First-principles data

cubic NiZrF6 (space group Fm-3m, no. 225) (+1.5% biaxial strain in the (001) plane, other dimensions held) was studied in r2SCAN, where its magnetization M equals 0.25 μB/atom.
Within PBEsol, orthorhombic BAlAs2 (space group Pmm2, no. 25) (+3% biaxial strain in the (001) plane, other dimensions held) (remark: without LO-TO splitting) is found to have a highest optical phonon frequency at Γ of 586 cm^-1.
monoclinic CaTlInBr3Cl (space group Cm, no. 8) was studied in r2SCAN, where its highest Gamma-point phonon wavenumber of the calculated cell equals 231.7 cm^-1 and its formation energy referenced to the Cm phases of CaTlInBr4 and CaTlInCl4 equals 6.555 meV/atom.
Within PBEsol, tetragonal Cs2PbCl2At2 (space group I4/mmm, no. 139) (-1% uniaxial strain along [110]) is found to have an E(ε) − E(0) of 0.296 meV/atom and a uniaxial stress σ (positive in tension) of -0.218 GPa.
HfPdAl2 (space group P4/mmm) was studied in HSE06, where its frequency of the lowest Γ-point optical mode (negative values denote imaginary frequencies) equals 110.1 cm^-1.
Within PBEsol, orthorhombic Ca3MnCuO5 (space group Imm2, no. 44) is found to have a K_0 of 120 GPa.
Within PBEsol, rhombohedral Ta2NbWS6 (space group R3, no. 146) is found to have an elastic stiffness constant C33 of 267.2 GPa, an elastic stiffness constant C44 of 132.0 GPa, a Poisson's ratio ν_H in the Hill approximation of 0.327, a polycrystalline longitudinal elastic wave velocity v_l of 5.414 km s⁻¹, a S-wave velocity of the polycrystalline material of 2.745 km s⁻¹ and an elastic-constant Debye temperature T_D of 355.2 K.
trigonal MoVSe2Te2 (space group P3m1, no. 156) was studied in r2SCAN+rVV10, where its formation energy per atom equals -0.56 eV atom⁻¹.
Within RPA@r2SCAN, SrS2 (space group Immm) is found to have a formation energy per atom of -1.69 eV atom⁻¹.
AuGaSTe (space group Cc) was studied in r2SCAN, where its CBM effective mass equals 0.34 m0.
Within rSCAN, trigonal ZrSnSe2Te2 (space group P3m1, no. 156) (on the lattice of ZrTiSe2Te2) is found to have a computed energy gap of 0.00 eV.
Within PBEsol, rhombohedral Mg6SeTe5 (space group R3, no. 146) (+2% biaxial strain in the (10-10) plane) (remark: without LO-TO splitting) is found to have a highest optical phonon frequency at Γ of 269 cm^-1.
rhombohedral Ga4Al2BAs7 (space group R3m, no. 160) was studied in r2SCAN, where its theoretical density equals 4.782 g cm⁻³, its ⟨d_NN⟩ equals 2.369 Å, its lattice parameter a equals 3.931 Å, its c equals 67.56 Å and its average distance from the As site to its first coordination shell equals 2.408 Å.
Within mBEEF, hexagonal Mo3Rh2Co (space group P-6m2, no. 187) (at 2 GPa) is found to have a DOS within ~0.2 eV of E_F of 0.933 states/eV per atom, a spin polarisation near the Fermi level of -6.91 % and a maximum spin magnetic moment on a single atom of 1.112 Bohr magnetons.
LaPtIn3 (space group I4mm) (-2% biaxial strain in the (001) plane) was studied in r2SCAN, where its DOS within ~0.2 eV of E_F equals 0.424 states/eV per atom, its E(ε) − E(0) equals 3.265 meV/atom and its mean in-plane stress σ_∥ (positive = tensile) equals -1.322 GPa.
rhombohedral ordered Sn2Ge1.5Si0.5Pb (space group R3m, no. 160) was studied in r2SCAN, where its DOS within ~0.4 eV of E_F equals 0.152 states/eV per atom.
Within PBEsol, tetragonal PbCd3S4 (space group I-42m, no. 121) is found to have a volume of 26.9 Å^3/atom.
orthorhombic ordered In0.6Ga0.4As0.2Sb0.8 (space group Imm2, no. 44) was studied in PBEsol, where its formation energy per atom equals -0.10 eV atom⁻¹.
trigonal NiCuBi2 (space group P-3m1, no. 164) was studied in HSE06, where its elastic stiffness constant C13 equals 58.73 GPa, its elastic stiffness constant C33 equals 121.1 GPa, its elastic stiffness constant C44 equals 37.57 GPa, its Poisson's ratio ν_H in the Hill approximation equals 0.327, its polycrystalline longitudinal elastic wave velocity v_l equals 3.392 km s⁻¹ and its S-wave velocity of the polycrystalline material equals 1.721 km s⁻¹.
Within HSE06, tetragonal MnNi2Ga (space group P4/mmm, no. 123) (remark: doubtful: it relaxed to a cell whose proportions differ from the given one's by over 8%) is found to have a DOS within ~0.2 eV of E_F of 0.282 states/eV per atom, a spin polarisation near the Fermi level of -10.50 % and a maximum spin magnetic moment on a single atom of 4.106 Bohr magnetons. Experiment gives MnNi2Ga (L2_1 austenite, Fm-3m) an ordered moment of 3.84 μB (for Mn, neutron diffraction).
InAl3As4 (space group Pmm2) was studied in HSE06, where its computed minimum direct energy gap equals 1.996 eV.
Within r2SCAN+SOC, orthorhombic Cu2SnTe3 (space group Imm2, no. 44) (+3% biaxial strain in the (010) plane) is found to have a computed energy gap of 0.00 eV.
Within SevenNet-0 (machine-learned potential), tetragonal cadmium(II) telluride (CdTe) (space group P42/mnm, no. 136) is found to have a volume of 38.0 Å^3/atom. Experimentally, CdTe (F-43m) has a volume of 34.01 Å³/atom (diffraction).
Within r2SCAN, rhombohedral Sc2GeC (space group R3m, no. 160) is found to have a formation energy per atom of -0.75 eV atom⁻¹.